crystal; space group; system; method; V/N [A^3/atom]; measured
Ta5W2; I4/mmm; -; DFT (PBEsol); 17; -
Pt4Se10V; C2/m; -; rev-vdW-DF2; 21; -
CrMn6Ti5; Immm; uniaxial [010] strain of -1.5%; DFT (PBEsol); 12; -
CoGe4Ni2; R-3m; -; MACE-MPA-0 (machine-learned potential); 15; -
Cd2HgSe3; Imm2; -; GAM; 32; -
H6IrLa; R-3m; -; TM; 9; -
CoGa2Hf; Cmcm; (100) in-plane biaxial strain of +2%; DFT (PBEsol); 15; unstrained CoGa2Hf (I4mm): volume = 15.17 Å³/atom (diffraction)
BiPd2Te; P-6m2; uniaxial [1-100] strain of -2.4%; DFT (PBEsol); 21; -
BaCaHN; P6_3mc; -; DFT (PBEsol); 19; -
GaHf4InPt4Sb2; I-4; -; hybrid DFT (HSE06); 21; -
Fe4MnPt3; Pm; (001) in-plane biaxial strain of +1%; DFT (PBEsol); 13; -
FeNi3PdRe3; P4mm; -; SevenNet-l3i5 (machine-learned potential); 13; -
SSe3Te2Zr3; Cm; -; rev-vdW-DF2; 27; -
AlAs6BGa4; P3m1; (11-20) in-plane biaxial strain of +1%; SevenNet-0 (machine-learned potential); 22; -
Cd2Hg3ZnS6; Cm; at 4 GPa; MACE-MPA-0+D3(BJ) (machine-learned potential); 23; -
F4O2Os; P6_1; -; HSE06+D3(BJ); 14; -
O7Sc2Ti2; Fd-3m; under 16 GPa; hybrid DFT (HSE06); 10; -
ordered Zn0.5Mg0.5Se; Cm; Cm site ordering; DFT (PBEsol); 24; -
Ag2Cu2CrTe4; C2/m; -; DFT (PBEsol); 21; -
As2SSc3; P6_3/mmc; -; PET-OMat-S (machine-learned potential); 20; -
CaH3Li; Pm-3m; -; DFT (PBEsol); 9; -
Ag3F7Hf; Cm; -; SevenNet-0 (machine-learned potential); 16; -
ordered Ga0.5Al0.5As; C2/m; -; PET-OMAD-S+D3(BJ) (machine-learned potential); 23; -
Ga2Al4Sb3As3; P3m1; -; DFT (PBEsol); 26; -